First-principles data

Formula, Symmetry, Case, lab value, Method, Result
Zn4CdYSm2, "R-3m, rhombohedral", uniaxially strained by -3% along [0001], -, PBE, mean density of states in a window of roughly ±0.2 eV centred on EF 1.816 states/eV per atom; spin polarization near the Fermi level 69.66 %; maximum spin magnetic moment on a single atom 5.574 μ_B
tetragonal perovskite RuSrO3, "I4/mcm, tetragonal", -, "RuSrO3 (Pnma): ordered moment 1.4 μB (for Ru, neutron powder diffraction)", r²SCAN, mean density of states in a window of roughly ±0.2 eV centred on EF 0.255 states/eV per atom; spin polarization near the Fermi level -87.26 %; maximum spin magnetic moment on a single atom 1.428 μ_B
TaWTe4, "P-6m2, hexagonal", -, -, LDA, mean density of states in a window of roughly ±0.2 eV centred on EF 0.539 states/eV per atom
WNbS4, -, "isolated sheet, +2% in-plane uniaxial strain perpendicular to the shortest lattice vector, other dimensions fixed", -, GFN1-xTB (tight binding), "mean density of states in a window of roughly ±0.2 eV centred on EF 0.829 states/eV per atom; E(ε) − E(0) 3.235 meV per atom; σ2D (uniaxial, tensile positive) 1.456 N/m"
AgLi3, "Fm-3m, cubic", +2.4% biaxial strain parallel to (001), -, PBE+D3(BJ), mean density of states in a window of roughly ±0.2 eV centred on EF 0.356 states/eV per atom; ⟨vF⟩ 7.780 10⁵ m/s; E(ε) − E(0) 0.801 meV per atom; average in-plane stress (tensile positive) 0.265 GPa
SnSSe, R3m, on the lattice of WSSe, -, r²SCAN, mean density of states in a window of roughly ±0.2 eV centred on EF 0.531 states/eV per atom; ⟨vF⟩ 7.649 10⁵ m/s
TiSe2, -, sheet, -, PBEsol, mean density of states in a window of roughly ±0.2 eV centred on EF 0.308 states/eV per atom
Pb2TiMoO6, Fm-3m, on the lattice of Ba2TiMoO6, -, PBE, mean density of states in a window of roughly ±0.2 eV centred on EF 0.408 states/eV per atom